Computed values

WC gives hexagonal ordered Al0.5Ga0.5N (No. 187) (periodic 1/1 multilayer) a calculated energy gap of 1.60 eV.

GGA-PBEsol predicts that PtRuNi2Ge4 (Pm) (remark: doubtful: it relaxed to a cell whose proportions differ from the given one's by over 8%) has a calculated energy gap of 0.00 eV.

Measurements on Mg0.5Zn0.5O (alloy, P63mc) find a band gap of 4.5 eV (film). HSE06@PBE gives tetragonal ordered Mg0.5Zn0.5O (No. 115) a calculated energy gap of 3.87 eV.

r²SCAN gives monoclinic ordered SnS1.5Te0.5 (No. 5) a calculated energy gap of 1.84 eV.

HSE gives monoclinic Cd3SSeTe (No. 8) a calculated energy gap of 1.28 eV.

GGA-PBE predicts that In2GaAlAs4 (Pm) has a calculated energy gap of 0.00 eV.

In the lab, GaAs0.5P0.5 (alloy, F-43m) shows a band gap of 2.0 eV (300 K). GW (G0W0@PBE) gives CuAu-ordered GaAs0.5P0.5 (periodic 1/1 multilayer) a calculated energy gap of 1.60 eV.

rVV10 gives MgZnPI (Pm) (1 + 1 superlattice) a calculated energy gap of 0.70 eV.

HSE06@PBE gives a sheet of MoSeTe (two layers, parallel, Te over Mo) a calculated energy gap of 1.16 eV.

PBE+rVV10L predicts that a sheet of ZrS2 (two layers, parallel, S over Zr) has a calculated energy gap of 0.90 eV.

HSE03 predicts that InGaAsP (Pmm2) (1 + 1 superlattice) (remark: doubtful: differences from other cells or methods may come from unequal k-meshes, smearings or other settings) has a calculated energy gap of 1.09 eV.

GW (G0W0@PBE) gives cubic ordered Mo0.5W0.5O3 (No. 225) (periodic 1/1 multilayer) a calculated energy gap of 0.53 eV.

WC gives orthorhombic Co2NiPtSi4 (No. 25) (periodic 1/1 multilayer) a calculated energy gap of 0.00 eV.

r²SCAN gives MgCdSi2As2P2 (P-4) (2 + 2 superlattice) a calculated energy gap of 1.66 eV.

HSE06@PBE predicts that monoclinic ZrBr2Cl2 (No. 3) (periodic 2/2 multilayer) has a calculated energy gap of 4.29 eV.

GGA-PBEsol gives NbVO4 (Pmn21) (2 + 2 superlattice) a calculated energy gap of 0.00 eV.